## Ga4NP2Sb (P-4m2)
PET-OMAD-S (machine-learned potential) results
GH: 38.96 GPa
isotropic Young's modulus in the Voigt–Reuss–Hill (VRH) scheme: 101.3 GPa
elastic stiffness constant C11: 135.9 GPa
elastic stiffness constant C12: 58.22 GPa
elastic stiffness constant C13: 64.09 GPa
elastic stiffness constant C33: 119.0 GPa

## B2 AlIr (Pm3̄m)
CHGNet 0.3.0 (machine-learned potential) results
GH: 58.70 GPa
isotropic Young's modulus in the Voigt–Reuss–Hill (VRH) scheme: 161.9 GPa
elastic stiffness constant C11: 281.8 GPa
elastic stiffness constant C12: 194.8 GPa
elastic stiffness constant C44: 71.78 GPa
Hill-averaged Poisson ratio: 0.379

## Co₆TaTi (P6̄m2)
PET-OMat-S (machine-learned potential) results
GH: 89.49 GPa
isotropic Young's modulus in the Voigt–Reuss–Hill (VRH) scheme: 234.7 GPa
elastic stiffness constant C11: 341.8 GPa
elastic stiffness constant C12: 164.8 GPa
elastic stiffness constant C13: 124.3 GPa
elastic stiffness constant C33: 356.6 GPa

## Rb2BiPb3 (R-3m)
SevenNet-l3i5 (machine-learned potential) results
GH: 6.75 GPa
isotropic Young's modulus in the Voigt–Reuss–Hill (VRH) scheme: 18.57 GPa
elastic stiffness constant C11: 33.72 GPa
elastic stiffness constant C12: 19.37 GPa
elastic stiffness constant C13: 19.69 GPa
elastic stiffness constant C33: 38.73 GPa

## InGa4As2Sb3 (I-4m2)
PET-OMAD-S+D3(BJ) (machine-learned potential) results
GH: 25.30 GPa
isotropic Young's modulus in the Voigt–Reuss–Hill (VRH) scheme: 66.03 GPa
elastic stiffness constant C11: 95.39 GPa
elastic stiffness constant C12: 27.44 GPa
elastic stiffness constant C13: 45.31 GPa
elastic stiffness constant C33: 80.69 GPa

## N₂TaTi (R3̄m)
MACE-MPA-0 (machine-learned potential) results
GH: 100.9 GPa
isotropic Young's modulus in the Voigt–Reuss–Hill (VRH) scheme: 269.1 GPa
elastic stiffness constant C11: 412.9 GPa
elastic stiffness constant C12: 177.8 GPa
elastic stiffness constant C13: 229.0 GPa
elastic stiffness constant C33: 333.2 GPa

## AuCu3-type Ga₃Sc
DFT (r2SCAN) results
GH: 42.46 GPa
isotropic Young's modulus in the Voigt–Reuss–Hill (VRH) scheme: 108.4 GPa
elastic stiffness constant C11: 146.5 GPa
elastic stiffness constant C12: 47.66 GPa
elastic stiffness constant C44: 38.36 GPa
Hill-averaged Poisson ratio: 0.276

## CdNiO₂ (P3m1)
MACE-MPA-0 (machine-learned potential) results
remark: doubtful: it relaxed to a cell whose proportions differ from the given one's by over 8%
GH: 17.56 GPa
isotropic Young's modulus in the Voigt–Reuss–Hill (VRH) scheme: 49.65 GPa
elastic stiffness constant C11: 123.6 GPa
elastic stiffness constant C12: 77.59 GPa
elastic stiffness constant C13: 84.86 GPa
elastic stiffness constant C33: 125.1 GPa

## Cs2HfCl3I3 (R3m)
SevenNet-l3i5+D3(BJ) (machine-learned potential) results
GH: 4.66 GPa
isotropic Young's modulus in the Voigt–Reuss–Hill (VRH) scheme: 12.31 GPa
elastic stiffness constant C11: 18.55 GPa
elastic stiffness constant C12: 8.38 GPa
elastic stiffness constant C13: 7.35 GPa
elastic stiffness constant C33: 19.83 GPa

## S (P3121)
PBE+D3 results
GH: 7.99 GPa
isotropic Young's modulus in the Voigt–Reuss–Hill (VRH) scheme: 20.22 GPa
elastic stiffness constant C11: 12.60 GPa
elastic stiffness constant C12: 4.64 GPa
elastic stiffness constant C13: 7.90 GPa
measured: S (Fddd): Young's modulus = 19.4 GPa; S (orthorhombic, Fddd): shear modulus = 5.3 GPa (single crystal, 298 K, isotropic aggregate value)

## Cd₆SSe₅ (R3)
DFT (PBEsol) results
GH: 15.30 GPa
isotropic Young's modulus in the Voigt–Reuss–Hill (VRH) scheme: 41.88 GPa
elastic stiffness constant C11: 74.71 GPa
elastic stiffness constant C12: 45.46 GPa
elastic stiffness constant C13: 38.53 GPa

## Hf₂N₅Ta₃ (Amm2)
MACE-MPA-0 (machine-learned potential) results
GH: 148.7 GPa
isotropic Young's modulus in the Voigt–Reuss–Hill (VRH) scheme: 389.4 GPa
Hill-averaged Poisson ratio: 0.309
longitudinal wave velocity of the polycrystalline aggregate: 6.124 km/s
vt (polycrystal): 3.217 km/s
Debye temperature derived from elastic moduli: 478.6 K

## zinc-blende CTi
DFT (PBE) results
GH: 38.67 GPa
isotropic Young's modulus in the Voigt–Reuss–Hill (VRH) scheme: 107.6 GPa
elastic stiffness constant C11: 192.5 GPa
elastic stiffness constant C12: 151.9 GPa
elastic stiffness constant C44: 59.51 GPa
measured: CTi (Fm-3m): shear modulus = 186 GPa (single crystal, 298 K, carbon-deficient, C/Ti 0.91); CTi (phase not stated): Young's modulus = 450 GPa (fibre, tensile)

## hcp Au
DFT (PBE) results
GH: 22.94 GPa
isotropic Young's modulus in the Voigt–Reuss–Hill (VRH) scheme: 65.19 GPa
Hill-averaged Poisson ratio: 0.421
longitudinal wave velocity of the polycrystalline aggregate: 3.039 km/s
vt (polycrystal): 1.124 km/s
Debye temperature derived from elastic moduli: 144.9 K
measured: Au (Fm-3m): Young's modulus = 79 GPa, longitudinal speed of sound = 3104 m/s, or 3.104 km/s, Debye temperature = 175 K (resistivity, electrical conductivity); Au (fcc, Fm-3m): shear modulus = 28 GPa (polycrystal), Poisson's ratio = 0.42 (as drawn); Au (phase not stated): transverse speed of sound = 1.2 km/s (hard drawn, isotropic)

## NTi (Fm3̄m), on the lattice of HfN
MACE-MPA-0 (machine-learned potential) results
GH: 82.73 GPa
isotropic Young's modulus in the Voigt–Reuss–Hill (VRH) scheme: 201.1 GPa
elastic stiffness constant C11: 188.3 GPa
elastic stiffness constant C12: 82.45 GPa
elastic stiffness constant C44: 111.6 GPa
Hill-averaged Poisson ratio: 0.215
measured: unstrained NTi (Fm-3m): shear modulus = 210 GPa (polycrystal, 298 K), Young's modulus = 350 GPa, Poisson's ratio = 0.25; unstrained NTi (cubic, Fm-3m): C11 = 625 GPa, C12 = 165 GPa, C44 = 163 GPa

## cubic SnTe
PW91 results
GH: 27.66 GPa
isotropic Young's modulus in the Voigt–Reuss–Hill (VRH) scheme: 67.87 GPa
elastic stiffness constant C11: 116.8 GPa
elastic stiffness constant C12: 3.71 GPa
elastic stiffness constant C44: 16.38 GPa
Hill-averaged Poisson ratio: 0.227
measured: shear modulus = 19.7 GPa (ultrasonic pulse echo), Young's modulus = 51.2 GPa (ultrasonic pulse echo), C11 = 112.5 GPa (298 K), C12 = 2.1 GPa (298 K), C44 = 11.33 GPa (rock salt, 300 K), Poisson's ratio = 0.3 (ultrasonic pulse echo)

## In₄N₃P (P4̄3m)
PBE+D3(BJ) results
remark: doubtful
GH: 38.78 GPa
isotropic Young's modulus in the Voigt–Reuss–Hill (VRH) scheme: 103.5 GPa
elastic stiffness constant C11: 135.3 GPa
elastic stiffness constant C12: 87.92 GPa
elastic stiffness constant C44: 53.94 GPa
Hill-averaged Poisson ratio: 0.334

## C₂GePb (P6̄m2)
DFT (LDA) results
GH: 39.20 GPa
isotropic Young's modulus in the Voigt–Reuss–Hill (VRH) scheme: 100.3 GPa
elastic stiffness constant C11: 336.2 GPa
elastic stiffness constant C12: 176.9 GPa
elastic stiffness constant C13: 13.46 GPa

## B2 HfCo (Pm-3m)
CHGNet 0.3.0 (machine-learned potential) results
remark: not the ground state
GH: 16.84 GPa
isotropic Young's modulus in the Voigt–Reuss–Hill (VRH) scheme: 48.58 GPa
elastic stiffness constant C11: 164.2 GPa
elastic stiffness constant C12: 127.7 GPa
elastic stiffness constant C44: 15.95 GPa
Hill-averaged Poisson ratio: 0.442

## HfTe₂ (Pa3̄)
r²SCAN+D3(BJ) results
GH: 31.87 GPa
isotropic Young's modulus in the Voigt–Reuss–Hill (VRH) scheme: 83.48 GPa
energy difference ΔE with respect to the octahedral 1T phase: 305.7 meV/atom
Hill-averaged Poisson ratio: 0.310
longitudinal wave velocity of the polycrystalline aggregate: 3.756 km/s
vt (polycrystal): 1.972 km/s

## HfZrCN (P4/mmm)
PET-OMAD-S (machine-learned potential) results
GH: 158.7 GPa
isotropic Young's modulus in the Voigt–Reuss–Hill (VRH) scheme: 389.1 GPa
elastic stiffness constant C11: 441.8 GPa
elastic stiffness constant C12: 177.9 GPa
elastic stiffness constant C13: 91.74 GPa
elastic stiffness constant C33: 525.1 GPa

## CuHf₂Si₄Zn (P4̄m2)
PET-OMAD-S (machine-learned potential) results
GH: 83.29 GPa
isotropic Young's modulus in the Voigt–Reuss–Hill (VRH) scheme: 205.5 GPa
elastic stiffness constant C11: 226.1 GPa
elastic stiffness constant C12: 101.8 GPa
elastic stiffness constant C13: 83.78 GPa
elastic stiffness constant C33: 178.4 GPa

## ordered Sn₀.₁Si₀.₉ (I4̄m2)
SevenNet-l3i5 (machine-learned potential) results
GH: 40.45 GPa
isotropic Young's modulus in the Voigt–Reuss–Hill (VRH) scheme: 103.6 GPa
elastic stiffness constant C11: 139.1 GPa
elastic stiffness constant C12: 42.45 GPa
elastic stiffness constant C13: 56.04 GPa
elastic stiffness constant C33: 119.6 GPa

## VTiSi4 (F222)
PET-OMat-S (machine-learned potential) results
GH: 119.8 GPa
isotropic Young's modulus in the Voigt–Reuss–Hill (VRH) scheme: 286.5 GPa